{"compound": "tetragonal PdS", "space_group": "P4_2/mmc", "method": "PET-OMat-S (machine-learned potential)", "elastic stiffness constant C44 [GPa]": 17.00, "Poisson's ratio (Hill)": 0.399, "speed of sound (longitudinal, polycrystalline) [km/s]": 4.540, "polycrystalline transverse sound velocity [km/s]": 1.861, "elastic Debye temperature θ_D [K]": 233.8}
{"compound": "rock salt InAs", "space_group": "Fm-3m", "method": "LDA", "elastic stiffness constant C44 [GPa]": 19.82, "Poisson's ratio (Hill)": 0.309, "speed of sound (longitudinal, polycrystalline) [km/s]": 4.124, "polycrystalline transverse sound velocity [km/s]": 2.169, "elastic Debye temperature θ_D [K]": 257.1, "experimental value": "InAs (F-43m): Poisson's ratio = 0.282 (isotropic average of measured elastic constants), longitudinal speed of sound = 4.28 km/s, transverse speed of sound = 2.35 km/s; InAs (zinc blende, F-43m): Debye temperature = 247 K"}
{"compound": "trigonal Al2NP", "space_group": "P3m1", "method": "GGA-PBEsol", "elastic stiffness constant C44 [GPa]": 48.78}
{"compound": "La2Ag4MgTl", "space_group": "P4/mmm", "method": "PET-MAD-S 1.6 (machine-learned potential)", "elastic stiffness constant C44 [GPa]": 6.51, "Poisson's ratio (Hill)": 0.445, "speed of sound (longitudinal, polycrystalline) [km/s]": 2.824, "polycrystalline transverse sound velocity [km/s]": 0.890, "elastic Debye temperature θ_D [K]": 104.9}
{"compound": "fcc Pt", "method": "GGA-PBE", "elastic stiffness constant C44 [GPa]": 66.56, "Poisson's ratio (Hill)": 0.396, "speed of sound (longitudinal, polycrystalline) [km/s]": 3.977, "polycrystalline transverse sound velocity [km/s]": 1.653, "elastic Debye temperature θ_D [K]": 223.0, "experimental value": "C44 = 77 GPa (fcc), Poisson's ratio = 0.387 (annealed), longitudinal speed of sound = 3.96 km/s (298 K), transverse speed of sound = 1.67 km/s (polycrystal, 293 K), Debye temperature = 233 K (approximate value)"}
{"compound": "PtAuSn2", "space_group": "P-3m1", "method": "PET-OMat-S (machine-learned potential)", "elastic stiffness constant C44 [GPa]": 25.42, "Poisson's ratio (Hill)": 0.391, "speed of sound (longitudinal, polycrystalline) [km/s]": 3.177, "polycrystalline transverse sound velocity [km/s]": 1.344, "elastic Debye temperature θ_D [K]": 161.0}
{"compound": "tetragonal ordered Hf0.8Zr0.2N", "space_group": "I4/m", "method": "PET-OMAD-S (machine-learned potential)", "elastic stiffness constant C44 [GPa]": 113.9, "Poisson's ratio (Hill)": 0.256, "speed of sound (longitudinal, polycrystalline) [km/s]": 6.069, "polycrystalline transverse sound velocity [km/s]": 3.477, "elastic Debye temperature θ_D [K]": 510.3}
{"compound": "cubic Ru", "space_group": "Fm-3m", "method": "rSCAN", "elastic stiffness constant C44 [GPa]": 253.9, "Poisson's ratio (Hill)": 0.257, "speed of sound (longitudinal, polycrystalline) [km/s]": 6.906, "polycrystalline transverse sound velocity [km/s]": 3.947, "elastic Debye temperature θ_D [K]": 547.4, "experimental value": "Ru (P63/mmc): longitudinal speed of sound = 6530 m/s, transverse speed of sound = 3.93 km/s (single crystal, 295 K); Ru (hcp, P63/mmc): Poisson's ratio = 0.25 (298 K, annealed); Ru (hexagonal, P63/mmc): Debye temperature = 600 K"}
{"compound": "rhombohedral ordered AlP0.6Sb0.4", "space_group": "R3m", "method": "PET-MAD-S 1.6 (machine-learned potential)", "elastic stiffness constant C44 [GPa]": 32.59}
{"compound": "Co3SeSn2S", "space_group": "R3m", "method": "PET-OMat-S (machine-learned potential)", "elastic stiffness constant C44 [GPa]": 58.20}
{"compound": "stishovite (SiO2)", "method": "CHGNet 0.3.0 (machine-learned potential)", "elastic stiffness constant C44 [GPa]": 195.7, "Poisson's ratio (Hill)": 0.214, "speed of sound (longitudinal, polycrystalline) [km/s]": 9.902, "polycrystalline transverse sound velocity [km/s]": 5.972, "elastic Debye temperature θ_D [K]": 981.4, "experimental value": "C44 = 252 GPa (stishovite (rutile structure), 298 K), Poisson's ratio = 0.217 (stishovite), longitudinal speed of sound = 11.78 km/s (polycrystal, ultrasonic), transverse speed of sound = 7.36 km/s (stishovite, 298 K, isotropic average from elastic moduli), Debye temperature = 1217 K (stishovite, from elastic constants, from room-temperature mean sound velocity)"}
{"compound": "Ti", "space_group": "Fm-3m", "method": "GGA-PBEsol", "elastic stiffness constant C44 [GPa]": 60.49, "Poisson's ratio (Hill)": 0.355, "speed of sound (longitudinal, polycrystalline) [km/s]": 5.920, "polycrystalline transverse sound velocity [km/s]": 2.810, "elastic Debye temperature θ_D [K]": 368.8, "experimental value": "Ti (P63/mmc): Poisson's ratio = 0.34 (>99% pure), transverse speed of sound = 3182 m/s, or 3.182 km/s (293 K); Ti (phase not stated): longitudinal speed of sound = 6070 m/s (polycrystal, 293 K, isotropic, unbounded solid); Ti (α, A3, P63/mmc): Debye temperature = 415 K"}
{"compound": "tetragonal Ba2Pd4PBi3", "space_group": "P4mm", "method": "PET-OMat-S (machine-learned potential)", "elastic stiffness constant C44 [GPa]": 22.12}
{"compound": "tetragonal SrPdO2", "space_group": "P4/mmm", "system": "at the lattice parameters of BaPdO2", "method": "MACE-MPA-0 (machine-learned potential)", "elastic stiffness constant C44 [GPa]": 11.05, "Poisson's ratio (Hill)": 0.295, "speed of sound (longitudinal, polycrystalline) [km/s]": 3.990, "polycrystalline transverse sound velocity [km/s]": 2.150, "elastic Debye temperature θ_D [K]": 279.4}
{"compound": "Cu2ZnSnO4", "space_group": "P-3m1", "method": "MACE-MPA-0 (machine-learned potential)", "elastic stiffness constant C44 [GPa]": 17.07, "Poisson's ratio (Hill)": 0.377, "speed of sound (longitudinal, polycrystalline) [km/s]": 5.214, "polycrystalline transverse sound velocity [km/s]": 2.317, "elastic Debye temperature θ_D [K]": 325.3}
{"compound": "tetragonal PdAuAg6", "space_group": "P4/mmm", "method": "EAM (force field)", "elastic stiffness constant C44 [GPa]": 54.01, "Poisson's ratio (Hill)": 0.357, "speed of sound (longitudinal, polycrystalline) [km/s]": 3.665, "polycrystalline transverse sound velocity [km/s]": 1.728, "elastic Debye temperature θ_D [K]": 227.1}
{"compound": "trigonal Hg2Cd4Se3Te3", "space_group": "P3m1", "method": "r2SCAN+D3(BJ)", "remark": "doubtful", "elastic stiffness constant C44 [GPa]": 11.19, "Poisson's ratio (Hill)": 0.383, "speed of sound (longitudinal, polycrystalline) [km/s]": 3.116, "polycrystalline transverse sound velocity [km/s]": 1.359, "elastic Debye temperature θ_D [K]": 144.6}
{"compound": "InAlO3", "space_group": "R3", "method": "MACE-MPA-0 (machine-learned potential)", "elastic stiffness constant C44 [GPa]": 53.57}
{"compound": "L12 Ni3Pt", "method": "GGA-PBEsol", "elastic stiffness constant C44 [GPa]": 142.3, "largest on-site spin moment [Bohr magnetons]": 0.679}
{"compound": "rhombohedral Na2TaNbO6", "space_group": "R3", "method": "SevenNet-l3i5+D3(BJ) (machine-learned potential)", "elastic stiffness constant C44 [GPa]": 42.95, "Poisson's ratio (Hill)": 0.304, "speed of sound (longitudinal, polycrystalline) [km/s]": 5.810, "polycrystalline transverse sound velocity [km/s]": 3.082, "elastic Debye temperature θ_D [K]": 446.9}
{"compound": "rhombohedral ordered Sn0.1Ge0.2Si0.7", "space_group": "R3m", "method": "PET-OMat-S (machine-learned potential)", "elastic stiffness constant C44 [GPa]": 44.04}
{"compound": "cubic K2CuAsCl6", "space_group": "Fm-3m", "method": "rev-vdW-DF2", "elastic stiffness constant C44 [GPa]": 14.83, "Poisson's ratio (Hill)": 0.323, "speed of sound (longitudinal, polycrystalline) [km/s]": 4.467, "polycrystalline transverse sound velocity [km/s]": 2.284, "elastic Debye temperature θ_D [K]": 261.2}
{"compound": "trigonal ordered InP0.5As0.5", "space_group": "P3m1", "method": "MACE-MPA-0 (machine-learned potential)", "elastic stiffness constant C44 [GPa]": 22.46, "Poisson's ratio (Hill)": 0.314, "empirically predicted hardness H_V [GPa]": 3.759, "speed of sound (longitudinal, polycrystalline) [km/s]": 4.303, "polycrystalline transverse sound velocity [km/s]": 2.240, "elastic Debye temperature θ_D [K]": 245.5}
{"compound": "tetragonal In6P3As2Sb", "space_group": "P-4m2", "method": "PET-OMAD-S (machine-learned potential)", "elastic stiffness constant C44 [GPa]": 33.85}
{"compound": "trigonal Co3Pd", "space_group": "P-3m1", "method": "PET-OMat-S (machine-learned potential)", "elastic stiffness constant C44 [GPa]": 62.93}
{"compound": "tetragonal PdNiZn2", "space_group": "P4/mmm", "method": "GGA-PBE", "elastic stiffness constant C44 [GPa]": 84.31}
{"compound": "InGaAs2", "space_group": "P3m1", "method": "r²SCAN", "elastic stiffness constant C44 [GPa]": 29.03, "Poisson's ratio (Hill)": 0.262, "empirically predicted hardness H_V [GPa]": 5.236, "speed of sound (longitudinal, polycrystalline) [km/s]": 4.456, "polycrystalline transverse sound velocity [km/s]": 2.529, "elastic Debye temperature θ_D [K]": 284.0}
{"compound": "cubic GeSb", "space_group": "Fm-3m", "system": "at the lattice parameters of SnSb", "method": "GGA-PBE", "elastic stiffness constant C44 [GPa]": 13.24, "Poisson's ratio (Hill)": 0.178, "speed of sound (longitudinal, polycrystalline) [km/s]": 2.890, "polycrystalline transverse sound velocity [km/s]": 1.810, "elastic Debye temperature θ_D [K]": 190.5}
{"compound": "rhombohedral ZnO", "space_group": "R-3m", "system": "at the lattice parameters of NiO", "method": "GGA-PBEsol", "elastic stiffness constant C44 [GPa]": 109.2, "Poisson's ratio (Hill)": 0.355, "speed of sound (longitudinal, polycrystalline) [km/s]": 7.456, "polycrystalline transverse sound velocity [km/s]": 3.534, "elastic Debye temperature θ_D [K]": 574.6, "experimental value": "unstrained ZnO (P63mc): longitudinal speed of sound = 6340 m/s; unstrained ZnO (wurtzite, P63mc): Poisson's ratio = 0.353 (single crystal, average computed from measured stiffnesses), Debye temperature = 416 K (extrapolated to 0 K); unstrained ZnO (zincite, P63mc): transverse speed of sound = 2.95 km/s"}
{"compound": "BaSrV2O6", "space_group": "P4/mmm", "method": "PET-OMat-S (machine-learned potential)", "elastic stiffness constant C44 [GPa]": 97.59}
{"compound": "tetragonal CaPb3Se2S2", "space_group": "P4/mmm", "method": "PET-MAD-S 1.6 (machine-learned potential)", "elastic stiffness constant C44 [GPa]": 18.13}
{"compound": "trigonal Ge11Si", "space_group": "P3m1", "method": "MACE-MPA-0 (machine-learned potential)", "elastic stiffness constant C44 [GPa]": 38.17, "Poisson's ratio (Hill)": 0.258, "empirically predicted hardness H_V [GPa]": 6.518, "speed of sound (longitudinal, polycrystalline) [km/s]": 5.165, "polycrystalline transverse sound velocity [km/s]": 2.951, "elastic Debye temperature θ_D [K]": 342.9}